{"compound": "MoNa3Cl6", "space_group": "No. 163", "system": "Cr-on-Mo substitution, on 1 of 4 sublattice sites", "method": "HSE06 hybrid DFT", "substitutional energy [eV]": -1.14}
{"compound": "RhV4", "space_group": "No. 12", "system": "(010) surface, 8.3 Å thick film", "method": "DFT-LDA", "remark": "doubtful: it includes the strain energy of another functional's geometry", "surface energy σ [J/m2]": 3.00}
{"compound": "VPtSe3Te", "space_group": "Pm", "system": "sheet, 1 layer", "method": "HSE06+D3(BJ)", "remark": "doubtful: it includes the strain energy of another functional's geometry", "ΔEf [eV per atom]": -0.43}
{"compound": "Ta2Se", "space_group": "P4/nmm", "system": "Au substituting for Ta (14-fold site), 1 in 16", "method": "DFT (PBEsol)", "remark": "doubtful: it includes the strain energy of another functional's geometry", "substitutional energy [eV]": 0.93}
{"compound": "Al7InN8", "space_group": "No. 6", "system": "neutral N vacancy (site 5 of 8), 32-atom simulation cell, with respect to the elemental phases", "method": "HSE06 hybrid DFT", "remark": "doubtful: it includes the strain energy of another functional's geometry", "defect formation enthalpy ΔHf [eV]": 5.94}
{"compound": "half-Heusler RhTiSb", "system": "(110) surface, 8.6 Å thick film", "method": "DFT-LDA", "EA [eV]": 4.35}
{"compound": "Ga2Cu2ScMg", "space_group": "No. 164", "method": "r2SCAN+D3(BJ)", "density of states within about 0.2 eV of the Fermi energy [states/eV per atom]": 0.396}
{"compound": "CaCO3-IIIb", "system": "(010) surface, 12.1 Å thick film", "method": "HISS", "remark": "doubtful: it includes the strain energy of another functional's geometry", "surface energy σ [J/m2]": 0.46, "observed": "CaCO3 (R-3c): surface energy = 0.23 J/m² (experimental)"}
{"compound": "Ga2Rh2Sr", "space_group": "No. 67", "system": "Al-on-Ga substitution (4-fold site), on 1 of 12 sublattice sites", "method": "r2SCAN meta-GGA", "lattice parameter a [Å]": 6.160, "lattice parameter b [Å]": 6.164, "unit-cell parameter c [Å]": 10.00, "mean dopant–neighbour distance over the 4 closest atoms [Å]": 2.487, "change in cell volume per atom [%]": -0.018}
{"compound": "TiSbSe4", "space_group": "C2/m", "system": "sheet, 2 layers", "method": "DFT-LDA", "density of states within about 0.2 eV of the Fermi energy [states/eV per atom]": 0.413}
{"compound": "Y5GeTe4", "system": "(001) film, about 9 Å thick", "method": "HSE06 hybrid DFT", "workfunction [eV]": 2.89}
{"compound": "4H-SnS2", "system": "Pt-on-Sn substitution, on 1 of 8 sublattice sites", "method": "r2SCAN+rVV10", "calculated largest gap near EF [eV]": 1.541, "calculated HOMO-LUMO energy gap ΔEHL [eV]": 1.541, "observed": "undoped SnS2 (4-layer polytype, P63mc): band gap = 2.22 eV (optical absorption)"}
{"compound": "Co3Fe2", "system": "(0001) film, slab thickness ca. 10 Å, Miller indices {111} referred to the underlying cubic lattice", "method": "PBEsol+SOC", "remark": "not the ground state", "magnetic moment [μB per atom]": 1.91}
{"compound": "Pt2Se3Te", "space_group": "P1", "method": "rVV10", "density of states within about 0.4 eV of the Fermi energy [states/eV per atom]": 0.332}
{"compound": "CrMoF6", "space_group": "R-3", "system": "Bi substituting for Mo, 1 in 4", "method": "r2SCAN+rVV10", "total spin magnetic moment of the cell [μ_B]": 21, "maximum site-projected spin moment [μ_B]": 2.606}
{"compound": "Fe2Pt2Ni5", "system": "(100) film, about 12 Å thick (on the ordered crystal's own axes), with Pd for the outermost Ni", "method": "DFT (PBEsol)", "mean NN distance [Å]": 2.479, "thickness d from the bottommost to the topmost atom [Å]": 10.52, "substituent–host NN distance in the slab [Å]": 2.478}